Within optB88-vdW, Au$_3$SbSeTe$_3$ (R3m) is found to have an electronic density of states near the Fermi level (within about 0.2 eV) of 0.683 states/eV per atom.

BaSrAsI (R3m) (under biaxial strain of +1.6% in the (11$\bar{2}$0) plane) was studied in MACE-MPA-0 (machine-learned potential), where its wavenumber of the lowest-lying optical phonon at the Brillouin zone centre (negative if imaginary) equals 39.56 cm^-1.

Within revTPSS, molybdenum is found to have an electronic density of states near the Fermi level (within about 0.2 eV) of 0.610 states/eV per atom, a ⟨v$_F$⟩ of 7.994 10⁵ m/s, an orientationally averaged unscreened plasma frequency of 8.633 eV and a direction-averaged ρλ of 6.071 10⁻¹⁶ Ω m². In the lab, it shows a plasma energy of 7.2 eV (295 K, Drude fit). In the lab, Mo (Im-3m) shows a product of resistivity and mean free path of 6.2 10⁻¹⁶ Ω m² (film, 295 K, by Fuchs' model, Fuchs-Sondheimer fit of resistivity against thickness).

Al$_3$NPAs (Imm2) (under biaxial strain of -2% in the (001) plane) was studied in r²SCAN, where its theoretical band gap equals 0.4 eV.

Within MACE-MPA-0 (machine-learned potential), Ag$_4$SnSb (silver tin antimonide) (P4mm) is found to have a cell volume per atom of 21 Å^3/atom.

Within CAM-B3LYP, GaAl2P3 (C2221) is found to have a theoretical lowest direct bandgap of 5.033 eV.

Cs2HgSe2 (I4/mmm) was studied in evGW@r2SCAN, where its theoretical lowest direct bandgap equals 4.141 eV. In experiments on Cs2HgSe2 (Pbam), the optical gap is 2.9 eV (powder, diffuse reflectance onset).

Within r2SCAN+D3(BJ), CaAl2SnO6 (R3) is found to have a static dielectric constant of 12.

Within WC, MgZrN$_2$ (magnesium zirconium nitride) (I4$_1$/amd) is found to have a theoretical lowest direct bandgap of 0.535 eV.

LuHBr$_2$ (P6$_3$/mmc) was studied in rVV10 (remark: without LO-TO splitting), where its top zone-centre optical mode equals 1124 cm^-1.

Zn₃SSeTe (Cm, monoclinic) (applied [001]–[010] shear of +1.12%) was studied in MVS, where its theoretical band gap equals 2.5 eV.

Within DSH, Ba$_3$Lu$_2$O$_6$ (barium lutetium oxide) (I4/mmm) (keeping the Ba$_3$In$_2$O$_6$ lattice) is found to have a theoretical lowest direct bandgap of 5.405 eV.